Calculated properties

Formula	Space group	System	Method	Remark	Result	experiment
HfZrCN	Pm	-1% uniaxial strain along [010]	GGA-PBE	-	DOS near EF (about ±0.4 eV) 0.235 states/eV per atom	-
In3NAsSb	P3m1	-0.8% biaxial strain in the (0001) plane	r²SCAN	-	DOS near EF (about ±0.4 eV) 0.126 states/eV per atom; strain-induced change in total energy 1.030 meV atom⁻¹; direction-averaged in-plane stress σip (positive for tension) -0.818 GPa	-
HfTiV₂O₈	Pm	-	GGA-PBEsol	-	DOS near EF (about ±0.4 eV) 0.225 states/eV per atom; spin polarisation near the Fermi level 74.14 %; largest atomic spin magnetic moment 1.009 μB	-
Fe₈PtNi₃	P3̄m1	-0.75% uniaxial strain along [0001]	GGA-PBEsol	-	DOS near EF (about ±0.4 eV) 1.144 states/eV per atom; spin polarisation near the Fermi level -47.10 %; largest atomic spin magnetic moment 2.627 μB; strain-induced change in total energy 0.737 meV atom⁻¹; uniaxial stress σ (positive in tension) -2.244 GPa	-
TaW₃Se₄Te₄	P3m1	-	rVV10	-	DOS near EF (about ±0.4 eV) 0.243 states/eV per atom	-
SnSi₇C₅Ge₃	Pm	+0.75% biaxial strain in the (010) plane	GFN1-xTB (tight binding)	-	DOS near EF (about ±0.4 eV) 0.231 states/eV per atom	-
Pb3C2Ge	P3m1	-	r²SCAN	-	DOS near EF (about ±0.4 eV) 0.188 states/eV per atom	-
monoclinic Ag₂Te	-	+1.6% biaxial strain in the (010) plane, other dimensions held	r²SCAN	doubtful	DOS near EF (about ±0.4 eV) 0.041 states/eV per atom	-
orthorhombic TiNiSi	Pnma	+3% biaxial strain in the (001) plane	AM05	-	DOS near EF (about ±0.4 eV) 0.597 states/eV per atom; strain-induced change in total energy 23.66 meV atom⁻¹; direction-averaged in-plane stress σip (positive for tension) 9.087 GPa	-
TiRu₃O₈	C2/m	-	DFT-LDA	-	DOS near EF (about ±0.4 eV) 0.698 states/eV per atom	-
Li₄CTe₆O	P6̄2m	-	PBE+D3	doubtful	DOS near EF (about ±0.4 eV) 0.400 states/eV per atom	-
Ru₅Cu₂Al₇	P4/mmm	-	GGA-PBEsol	doubtful: the average over energy may be far from the value at the Fermi level itself, and can even change the other way	DOS near EF (about ±0.4 eV) 0.484 states/eV per atom	-
Ta₄Co₇Ni	C2/m	-	DFT-LDA	-	DOS near EF (about ±0.4 eV) 1.365 states/eV per atom; largest atomic spin magnetic moment 0.000 μB	-
MnFe4Ni11	Cm	-1.2% biaxial strain in the (010) plane	GGA-PBE	-	DOS near EF (about ±0.4 eV) 1.004 states/eV per atom; spin polarisation near the Fermi level -44.91 %; largest atomic spin magnetic moment 3.003 μB; strain-induced change in total energy 2.317 meV atom⁻¹; direction-averaged in-plane stress σip (positive for tension) -2.876 GPa	-
Mo₃VS₈	P6̄m2	-	r2SCAN+rVV10	-	DOS near EF (about ±0.4 eV) 0.098 states/eV per atom; spin polarisation near the Fermi level -39.04 %; largest atomic spin magnetic moment 0.969 μB	-
NbW₂MoS₈	P3m1	-0.8% biaxial strain in the (0001) plane	GFN1-xTB (tight binding)	-	DOS near EF (about ±0.4 eV) 0.256 states/eV per atom; strain-induced change in total energy 1.280 meV atom⁻¹; direction-averaged in-plane stress σip (positive for tension) -1.635 GPa	-
VNbAs₂Cl₂	P2/m	-	DFT-LDA	-	DOS near EF (about ±0.4 eV) 0.495 states/eV per atom; largest atomic spin magnetic moment 1.231 μB	-
GeGaSb₃Te₇	P3m1	-	rev-vdW-DF2	-	DOS near EF (about ±0.4 eV) 0.284 states/eV per atom	-
wolframite-type FeWO₄	-	-0.8% uniaxial strain along [001]	GGA-PBE	-	DOS near EF (about ±0.4 eV) 0.450 states/eV per atom; spin polarisation near the Fermi level -99.87 %; largest atomic spin magnetic moment 3.569 μB; strain-induced change in total energy 0.511 meV atom⁻¹; uniaxial stress σ (positive in tension) -1.662 GPa	unstrained FeWO4 (P2/c): ordered moment = 4.75 μB (for Fe, 30 K, neutron powder diffraction)
ScTaPb₂	Amm2	-	r²SCAN	-	DOS near EF (about ±0.4 eV) 0.646 states/eV per atom	-
RuCo6	Cmcm	-	GGA-PBE	-	DOS near EF (about ±0.4 eV) 1.415 states/eV per atom; spin polarisation near the Fermi level -27.42 %; largest atomic spin magnetic moment 1.675 μB	-
TiV₂TaO₈	Pm	-	revTPSS	-	DOS near EF (about ±0.4 eV) 0.299 states/eV per atom; spin polarisation near the Fermi level 99.20 %; largest atomic spin magnetic moment 1.445 μB	-
Ti₂CrMoAl₁₂	P4/mmm	+2.25% uniaxial strain along [100]	GGA-PBEsol	-	DOS near EF (about ±0.4 eV) 0.425 states/eV per atom; spin polarisation near the Fermi level 1.38 %; largest atomic spin magnetic moment 1.738 μB; strain-induced change in total energy 3.459 meV atom⁻¹; uniaxial stress σ (positive in tension) 3.400 GPa	-
FeS	R3̄m	on the lattice of MnS	GGA-PBE	-	DOS near EF (about ±0.4 eV) 1.220 states/eV per atom; largest atomic spin magnetic moment 3.116 μB	unstrained FeS (hexagonal): ordered moment = 4 μB (for Fe, neutron diffraction)